Computed values

[SevenNet-0 (machine-learned potential)] NiHI in P63/mmc, no. 194 (remark: doubtful: it relaxed to a cell whose proportions differ from the given one's by over 8%; without LO-TO splitting): highest Γ-point phonon frequency = 2420 cm⁻¹
[EAM (force field)] W2Co3Ag in R-3m: modulus of rigidity (Hill average) = 79.24 GPa, E_VRH = 212.5 GPa, c11 = 342.1 GPa, c12 = 168.1 GPa, c13 = 161.4 GPa, c33 = 339.3 GPa
[r2SCAN] BaCrSb2 in I4/mmm, no. 139, uniaxial [100] strain of +2.4%: net magnetization = 0.00 Bohr magnetons per atom
[PET-OMat-S (machine-learned potential)] MnFePtNi in P4mm, no. 99: cell volume per atom = 13.1 Å^3/atom
[PBEsol] WRuN2 in P63/mmc, no. 194: D(E) averaged from about 0.2 eV below to about 0.2 eV above EF = 0.715 states/eV per atom
[PBE] Mn3Fe3C in Fd-3m: net magnetization = 1.71 Bohr magnetons per atom
[SevenNet-0 (machine-learned potential)] RuRhPtNi in Pmmm, no. 47: modulus of rigidity (Hill average) = 74.51 GPa, E_VRH = 203.6 GPa, ν (Hill average) = 0.366, polycrystalline P-wave velocity = 5.039 km/s, shear sound speed (polycrystalline) = 2.316 km/s, Debye temperature derived from elastic moduli = 324.9 K
[LDA] WZ indium phosphide (remark: without LO-TO splitting): highest Γ-point phonon frequency = 336 cm⁻¹ [lab value: InP (zinc blende, F-43m): highest zone-centre phonon 302 cm⁻¹ (confocal micro-Raman)]
[PBE+U] SrMn2F8 in I422, no. 97: ΔEf = -3.14 eV per atom
[PBEsol] NiAgCu2 in P2: shortest Cu–neighbor distance in the first coordination shell = 2.576 Å, longest center-to-vertex distance in the Cu coordination polyhedron = 2.681 Å
[PBEsol] C5HfN8 in I-4 (remark: doubtful): electron effective mass = 2.10 m0
[PBE] Mg2GeSiN4 in Pc, no. 7, +1.5% strain along [001], no Poisson relaxation: E(ε) − E(0) = 2.141 meV/atom, uniaxial stress (+ tensile, − compressive) = 4.151 GPa